[LDA] monoclinic C5H4N2Se2 [P2_1/m, no. 11]: calculated E_gap = 0.00 eV
[GGA-PBEsol] monoclinic Ba2MnWO6 (barium manganese tungstate) [C2/m, no. 12], on the lattice of Sr2MnWO6: calculated E_gap = 0.00 eV
[B3PW91] rhombohedral AgAsI6Li2 [R-3, no. 148]: calculated Eg^dir = 3.192 eV
[HSE] cubic GeIr2Zn [Fm-3m, no. 225]: D(E) averaged from about 0.2 eV below to about 0.2 eV above EF = 0.156 states/eV per atom, Fermi velocity averaged over the Fermi surface = 5.104 10⁵ m/s
[MACE-MPA-0 (machine-learned potential)] trigonal Ni2PdSn2 [P3m1, no. 156], +1% biaxial strain in the (0001) plane: strain energy = 2.757 meV per atom, average in-plane stress (σxx + σyy)/2 (tensile > 0) = 2.579 GPa
[r²SCAN+rVV10] Mg2CdGeS4 [Cm], +2% biaxial strain in the (001) plane: lattice parameter a = 5.423 angstrom, lattice parameter b = 5.410 angstrom, cell length c = 10.57 angstrom, mass density = 3.877 g cm⁻³, mean nearest-neighbor separation = 2.527 angstrom, shortest Ge nearest-neighbour distance = 2.456 angstrom
[GGA-PBEsol] rhombohedral B2O6PbSn [R-3, no. 148]: electron effective mass m* = 0.50 m₀
[HSE] hexagonal NbC (columbium carbide) [P-6m2, no. 187], +1.6% uniaxial strain along [0001], other dimensions held: D(E) averaged from about 0.2 eV below to about 0.2 eV above EF = 0.615 states/eV per atom
[r²SCAN] orthorhombic Co4Ir2MoW [Amm2, no. 38]: D(E) averaged from about 0.2 eV below to about 0.2 eV above EF = 0.487 states/eV per atom, spin polarization near EF = 15.18 %, isotropic shear modulus μ (Hill approximation) = 148.7 GPa, E_VRH = 378.6 GPa, highest spin moment of any atom = 1.275 μ_B, Hill-averaged Poisson ratio = 0.273
[PET-OMAD-S (machine-learned potential)] SrN6 [P21/m], +0.5% uniaxial strain along [100]: volume per atom = 14.0 Å^3/atom
[r²SCAN] tetragonal CoIr7 [I4/mmm, no. 139]: calculated E_gap = 0.00 eV
[r²SCAN] ReNi5Al [P4/mmm], on the lattice of MnNi5Al: D(E) averaged from about 0.4 eV below to about 0.4 eV above EF = 0.877 states/eV per atom, isotropic shear modulus μ (Hill approximation) = 60.68 GPa, E_VRH = 164.8 GPa, Hill-averaged Poisson ratio = 0.358, polycrystalline longitudinal sound velocity = 5.249 km s⁻¹, transverse sound velocity vt of the polycrystalline aggregate = 2.467 km s⁻¹
[PET-MAD-S 1.6+D3(BJ) (machine-learned potential)] rhombohedral Au8F6S [R-3, no. 148] (remark: without LO-TO splitting): highest phonon wavenumber at q = 0 (without LO–TO splitting) = 382 cm⁻¹
[optB86b-vdW] Ir3Pt2Ni [C2/m]: calculated E_gap = 0.00 eV
[SevenNet-l3i5 (machine-learned potential)] orthorhombic Ba2Cd4CoIr [Amm2, no. 38]: K0 = 32 GPa
[HSE] cubic AlNi4W [F-43m, no. 216], on the lattice of WMn4Al (remark: doubtful): total magnetic moment per atom = 0.90 Bohr magnetons per atom
[rVV10] monoclinic C2H8FN4O4P [Cc, no. 9] (remark: doubtful: the cell isn't fully relaxed): volume per atom = 9.3 Å^3/atom [expt.: volume = 9.40 Å³/atom (120 K, diffraction)]
[MACE-MPA-0 (machine-learned potential)] orthorhombic Hf2MoN6Nb3 [Amm2, no. 38], -2% biaxial strain in the (001) plane: strain energy = 15.03 meV per atom, average in-plane stress (σxx + σyy)/2 (tensile > 0) = -10.75 GPa
[r²SCAN] monoclinic BiO2 (dibismuth tetroxide) [C2/c, no. 15]: harmonic mean of the directional hole effective masses = 2.035 m₀
[BEEF-vdW] tetragonal CuHfPd2 [I4/mmm, no. 139]: volume per atom = 15.9 Å^3/atom
[HSE] tetragonal Ge2IrLaMg [I-4m2, no. 119], +2.4% uniaxial strain along [001]: volume per atom = 19.7 Å^3/atom
[PET-OMat-S (machine-learned potential)] orthorhombic MgNiZn10 [Imm2, no. 44]: ΔHf = -0.06 eV atom⁻¹
[optB88-vdW] orthorhombic chromium monoboride: D(E) averaged from about 0.2 eV below to about 0.2 eV above EF = 0.661 states/eV per atom, Fermi velocity averaged over the Fermi surface = 3.407 10⁵ m/s
[r²SCAN] Cs2SiF6 [Fm-3m], -1% biaxial strain in the (111) plane: volume per atom = 19.3 Å^3/atom [expt.: unstrained Cs2SiF6 (Fm-3m): volume = 19.52 Å³/atom (diffraction)]
[HSE06+D3] LuHI2 [P63/mmc]: calculated Eg^dir = 4.091 eV
[PET-OMat-S (machine-learned potential)] ZnInGaSe3Te [P1], P1 order with 67% unlike pairs: volume per atom = 28.7 Å^3/atom
[HSE] tetragonal Cd4SnTe5 [I4/mmm, no. 139]: D(E) averaged from about 0.2 eV below to about 0.2 eV above EF = 0.172 states/eV per atom
[r²SCAN+D3(BJ)] C12H6Se6 [C2/c], at 4 GPa: softest optical mode frequency at q = 0 (negative if unstable) = 52.34 cm⁻¹
[LDA] monoclinic AsSb2Te [C2/m, no. 12] (remark: doubtful: it includes the strain energy of another functional's geometry): ΔE vs. R-3m order = 28.38 meV per atom
[r²SCAN] tetragonal Ag5Li3 [P4/mmm, no. 123], at 9 GPa: volume per atom = 15.0 Å^3/atom
[HSE] monoclinic SSeSn2Te2 [C2, no. 5], C2 order with 50% unlike pairs: calculated E_gap = 1.11 eV
[HSE] tetragonal Al5As4Sb [I-4, no. 82], +1.5% uniaxial strain along [001]: electron effective mass m* = 0.32 m₀